Formula  Space group  Case  expt.  Method  Result
antifluorite rubidium selenide  Fm3̄m  -  -  DFT-LDA  incompressibility 18 GPa
hexagonal diamond silicon  P6₃/mmc  at 8 GPa  Si (Fd-3m) at ambient pressure: volume = 20.02 Å³/atom (298 K, diffraction)  SCC-DFTB (tight binding)  volume per atom 19.0 A^3/atom
Mg-Al compound MgAl  Fd3̄m  -  -  DFT (PBEsol)  volume per atom 19.0 A^3/atom
rock salt calcium selenide  Fm3̄m  -  smallest direct gap = 4.9 eV (NaCl type, single crystal, 2 K, direct gap at X point)  DFT (PBE)  theoretical minimum direct band gap 2.995 eV
zinc-blende GaSb  F-43m  -1% uniaxial strain along [001]  unstrained GaSb (cubic, F-43m): band gap = 0.72 eV (300 K)  PBE0  theoretical minimum direct band gap 1.616 eV
rubidium superoxide  I4/mmm  -  -  DFT (PBEsol)  lowest zone-centre optic mode frequency (negative when imaginary) 147.2 1/cm
cubic tantalum carbide  -  -  volume = 11.04 Å³/atom (diffraction)  DFT (PBE)  volume per atom 11.2 A^3/atom
potassium lithium selenide (KLiSe)  P4/nmm  -0.75% biaxial strain in the (110) plane  unstrained KLiSe (P4/nmm): volume = 24.62 Å³/atom (diffraction)  DFT (PBEsol)  volume per atom 23.5 A^3/atom